Computed values

With DFT (PBE), we obtain for MgCdPb2O4 (Pm) (+5.4% shear strain between [001] and [010]) an average nearest-neighbour interatomic distance of 2.104 Å, a shortest O–neighbor distance in the first coordination shell of 1.942 Å and a longest center-to-vertex distance in the O coordination polyhedron of 2.380 Å.

With WC, we obtain for scandium indium nitride (Sc<sub>3</sub>InN<sub>4</sub>) (Pm-3m) (-1.6% (001) biaxial strain) a volume of 11.4 Å3/atom.

Calculations on Ni4GeSi3 (Pm) (on the lattice of Pt4GeSi3) with DFT (PBE) yield an electronic density of states near the Fermi level (within about 0.2 eV) of 0.366 states/eV per atom.

Calculations on a two-dimensional crystal of CdO (cadmium monoxide) (both in-plane lattice constants changed by +1.2%) with HSE06 hybrid DFT yield a theoretical E<sub>g</sub> of 0.89 eV.

With PW91, we obtain for Heusler CuRh2Sn (Fm-3m) an electronic density of states near the Fermi level (within about 0.2 eV) of 0.399 states/eV per atom and an average Fermi velocity of 5.077 10⁵ m/s.

Calculations on Sr<sub>2</sub>NBr (strontium nitride bromide) (R-3m) with DFT (PBEsol) yield a lowest optical phonon frequency at Γ (imaginary shown as negative) of 80.00 cm^-1, a direction-averaged optical dielectric constant of 5.144 and a polarization-averaged long-wavelength refractive index of 2.268.

Calculations on Ga4Al3As7 (R3m) (R3m order with 43% unlike pairs) with GFN1-xTB (tight binding) yield a volume of 23.0 Å3/atom.

With MACE-MPA-0 (machine-learned potential), we obtain for H2ZnSiO4 (Pm) a volume of 7.8 Å3/atom.

Calculations on K2NiF4-type Sr<sub>2</sub>ZrO<sub>4</sub> (+0.8% (001) biaxial strain) with RPBE (remark: doubtful) yield an electron band mass of 0.57 m0.

With MACE-MPA-0 (machine-learned potential), we obtain for delta3-molybdenum mononitride (+1% (0001) biaxial strain) a strain energy per atom of 3.073 meV atom⁻¹ and an average of the two in-plane principal stresses (tension taken as positive) of 4.851 GPa.

Calculations on the Ca-Fe-Ga compound CaFeGa<sub>9</sub> (P6<sub>3</sub>/mmc) with DFT (PBE) yield a magnetization M of 0.00 μB/atom.

With revPBE, we obtain for titanium molybdenum nitride (TiMoN<sub>2</sub>) (P6<sub>3</sub>/mmc) (-1% (0001) biaxial strain) an electronic density of states near the Fermi level (within about 0.2 eV) of 0.580 states/eV per atom.

With DFT (PBEsol), we obtain for In<sub>4</sub>PAs<sub>3</sub> (R3m) (+3% (0001) biaxial strain) an a of 4.398 Å, a c of 41.09 Å, a density of 5.176 g/cm³, an average nearest-neighbour interatomic distance of 2.620 Å, a shortest In–neighbor distance in the first coordination shell of 2.557 Å and a longest center-to-vertex distance in the In coordination polyhedron of 2.671 Å.

With DFT (PBEsol), we obtain for AgCuAl4 (P4/mmm) an electronic density of states near the Fermi level (within about 0.2 eV) of 0.310 states/eV per atom.

With MS2, we obtain for Ge3SiO8 (Cc) (remark: doubtful: it includes the strain energy of another functional's geometry) a formation enthalpy of -2.04 eV atom⁻¹.

Calculations on BAlAsSb (P3m1) with HSE06 hybrid DFT yield a theoretical E<sub>g</sub> of 0.00 eV.

With PET-OMAD-S (machine-learned potential), we obtain for perovskite potassium trifluoromagnesate (+1% (001) biaxial strain) a volume of 12.9 Å3/atom. In experiments on unstrained KMgF3 (Pm-3m), the volume is 12.67 Å³/atom (diffraction).

With r²SCAN+rVV10, we obtain for NbSeTe (P-6m2) (+2.25% [11-20]/[0001] shear strain) an electronic density of states near the Fermi level (within about 0.2 eV) of 1.015 states/eV per atom.

Calculations on Co7GeSi (P3m1) with PET-OMat-S (machine-learned potential) yield a volume of 11.1 Å3/atom.

Calculations on MgZnAl4S8 (F-43m) with DFT (PBEsol) yield a lowest optical phonon frequency at Γ (imaginary shown as negative) of 123.3 cm^-1, a direction-averaged optical dielectric constant of 6.108, a polarization-averaged long-wavelength refractive index of 2.471 and a refractive index difference n<sub>e</sub> − n<sub>o</sub> of 0.000.

With DFT (PBE), we obtain for orthorhombic MgSiN2 (Pna21) a longest center-to-vertex distance in the Mg coordination polyhedron of 2.135 Å.

With GFN1-xTB (tight binding), we obtain for tantalum tungsten sulfide (TaW<sub>3</sub>S<sub>8</sub>) (Pmm2) an electronic density of states near the Fermi level (within about 0.4 eV) of 0.285 states/eV per atom, a G<sub>VRH</sub> of 32.92 GPa, a modulus of elasticity (Hill average) of 84.14 GPa and a VRH Poisson's ratio of 0.278.

Calculations on Pb5S3Te2 (I4/mmm) with DFT-LDA yield a volume of 28.2 Å3/atom.

Calculations on 2H-carborundum (under uniaxial strain of -0.5% in the [0001] direction) with WC (remark: without LO-TO splitting) yield a highest-frequency Γ mode without LO–TO splitting of 832 cm^-1. When unstrained SiC (3-layer polytype, F-43m) is measured, the highest zone-centre phonon is 795 cm⁻¹ (Raman).